Computed values

| crystal | space group | case | experiment | functional | remark | result |
|---|---|---|---|---|---|---|
| AlTa | - | (110) surface slab, approx. thickness: 12 Å, orientation: {100} (parent cubic basis), substitution: In for outermost Al | - | PBEsol | - | mean distance to the closest neighbouring atom 2.803 angstrom; out-of-plane distance between the outermost atoms 10.56 angstrom; nearest-neighbour distance from a substitution site to the rest of the slab 2.905 angstrom |
| chalcopyrite GaAgSe2(110) surface | - | 4.3 Å thin film | bulk GaAgSe2 (I-42d): band gap 1.7 eV (optical absorption edge) | HSE06@PBE | - | theoretical band gap 3.07 eV |
| tetragonal SiC | No. 119 | B_C, 12.5% B-doped, under +0.5% (001) epitaxial strain | - | PBE | - | lattice parameter a 3.112 angstrom; c 4.455 angstrom; mean distance between the dopant and its 4 nearest neighbours 1.946 angstrom; per-atom volume change ΔV/V_0 1.794 % |
| SnSiO4 | P-421m | (100) surface, 6.7 Å film | - | r2SCAN+rVV10 | - | EA 5.67 eV |
| cubic Cd3Li | No. 221 | - | - | PBE | - | Hill shear modulus 12.98 GPa; isotropic Young's modulus in the Voigt–Reuss–Hill (VRH) scheme 35.09 GPa; mixing energy relative to Li and Cd in the Fm-3m structure -165.7 meV per atom; Voigt-Reuss-Hill Poisson ratio ν_VRH 0.352; polycrystalline longitudinal sound velocity 2.871 km s⁻¹; transverse wave speed c_T in a polycrystalline solid 1.374 km s⁻¹ |
| zinc-blende GaP | F-43m | (110) surface, 7.7 Å film | surface energy 1.5 J/m² (single crystal, (110) face, indentation bend fracture) | LDA | - | surface formation energy 0.97 J m-2 |
| MoIr3 | Pm-3m | (111) surface, 6.7 Å film | - | PET-MAD-S 1.6 (machine-learned potential) | - | surface formation energy 2.75 J m-2 |
| SnGe5Se6 | Pm | neutral Se interstitial, 24-atom cell, from the pure elements | - | optB86b-vdW | doubtful: it includes the strain energy of another functional's geometry | E_form 2.35 eV |
| ε-W2C | - | neutral H_i, 27-atom cell, W-rich growth conditions | - | PET-MAD-S 1.6 (machine-learned potential) | - | E_form 0.51 eV |
| ordered AlSe0.5S0.5 | - | I_Se in a sheet, substituted fraction x = 1/9 | - | LDA | doubtful: the moment doesn't fit the electron count, so bands are partly filled on this k-mesh | total spin magnetic moment of the cell 0.573 Bohr magnetons; highest spin magnetic moment among all atomic sites 0.011 Bohr magnetons |
| face-centered cubic Ir(111) surface | - | 8.9 Å thin film | - | PBE | - | density of states within about 0.2 eV of the Fermi energy 1.069 states/eV per atom |
| monoclinic WTaS4 | No. 8 | - | - | PBE+D3(BJ) | - | density of states within about 0.2 eV of the Fermi energy 0.410 states/eV per atom |